With r2SCAN0, we obtain for cubic Ga₄Mn [#229] a cell volume per atom of 18 Å³ per atom. Calculations on C15 Fe₂Gd with HSEsol yield a cell volume per atom of 17 Å³ per atom. With r2SCAN+D3, we obtain for B2 RuZr [#221] a cell volume per atom of 17 Å³ per atom. When RuZr (Pm-3m) is measured, the volume is 17.21 Å³/atom (diffraction). With PBE0, we obtain for C14 TiCr2 [P63/mmc] a cell volume per atom of 14 Å³ per atom. In the lab, it shows a volume of 14.05 Å³/atom (diffraction). Calculations on tetragonal Bi₂O₂Se (bismuth oxyselenide) [#139] with vdW-DF3-opt2 yield a cell volume per atom of 19 Å³ per atom. As measured, it has a volume of 18.49 Å³/atom (diffraction). Calculations on delta-dinickel silicide with HSEsol yield a cell volume per atom of 10 Å³ per atom. Experiment gives it a volume of 10.92 Å³/atom (diffraction). With PBEsol, at 300 K with vibrations, on the crystal relaxed again in that, we obtain for HoPO4 [I41/amd] a cell volume per atom of 12 Å³ per atom. Measurements on HoPO4 (I41/amd) find a volume of 11.86 Å³/atom (diffraction). Calculations on cubic BiLaPd [#216] with DFT (r2SCAN) yield a cell volume per atom of 28 Å³ per atom. With vdW-DF2, we obtain for c-boron phosphide a cell volume per atom of 12 Å³ per atom. In experiments on it, the volume is 11.77 Å³/atom (diffraction). Calculations on Mg3(BO3)2 [Pnnm] with hybrid DFT (HSE06) yield a cell volume per atom of 9 Å³ per atom. In the lab, it shows a volume of 9.29 Å³/atom (diffraction). Calculations on LuAg2 [I4/mmm] with B3LYP yield a cell volume per atom of 21 Å³ per atom. Calculations on monoclinic Ca₂H₂Mg₅O₂₄Si₈ [#12] with HSE06+D3 yield a cell volume per atom of 11 Å³ per atom. When it is measured, the volume is 11.04 Å³/atom (diffraction). Calculations on tetragonal Ag₅CsTe₃ [#136] with DFT (PBEsol) yield a cell volume per atom of 26 Å³ per atom. In the lab, it shows a volume of 27.51 Å³/atom (diffraction). With r2SCAN+rVV10, we obtain for Sm2O3 [C2/m] a cell volume per atom of 15 Å³ per atom. As measured, it has a volume of 14.97 Å³/atom (diffraction). With PBE0, we obtain for perovskite gadolinium scandate a cell volume per atom of 12 Å³ per atom. Experiment gives it a volume of 12.47 Å³/atom (diffraction). With optB88-vdW, we obtain for cubic SiI₄ (tetraiodosilane) [#205] a cell volume per atom of 42 Å³ per atom. Measurements on it find a volume of 42.98 Å³/atom (diffraction). With hybrid DFT (HSE06), we obtain for tetragonal BaMn₂Sb₂ [#139] a cell volume per atom of 29 Å³ per atom. Calculations on Fe2P-type palladium silicide with r2SCAN0 yield a cell volume per atom of 14 Å³ per atom. As measured, Pd2Si (P-62m) has a volume of 13.94 Å³/atom (diffraction). With PET-OMat (a learned potential that was trained on PBE), at its own relaxed structure and not DFT's, we obtain for EuF3 [Pnma] a cell volume per atom of 14 Å³ per atom. In experiments on it, the volume is 12.74 Å³/atom (diffraction). With r2SCAN+D3, we obtain for marcasite-type ruthenium diantimonide a cell volume per atom of 21 Å³ per atom. As measured, it has a volume of 21.05 Å³/atom (diffraction). Calculations on hexagonal As₂EuIn₂ [#194] with LAK yield a cell volume per atom of 29 Å³ per atom. In experiments on it, the volume is 27.42 Å³/atom (90 K, diffraction). With DFT (PBEsol), we obtain for orthorhombic CuMg₂ [#70] a cell volume per atom of 18 Å³ per atom. Experiment gives it a volume of 18.22 Å³/atom (diffraction). With rVV10, we obtain for monoclinic Br₂LaS₂Sb [#14] a cell volume per atom of 29 Å³ per atom. Experimentally, it has a volume of 28.48 Å³/atom (diffraction). With r2SCAN0, we obtain for BaFe2Se3 [Pnma] a cell volume per atom of 27 Å³ per atom. Measurements on BaFe2Se3 (Pnma) find a volume of 25.21 Å³/atom (300 K, diffraction).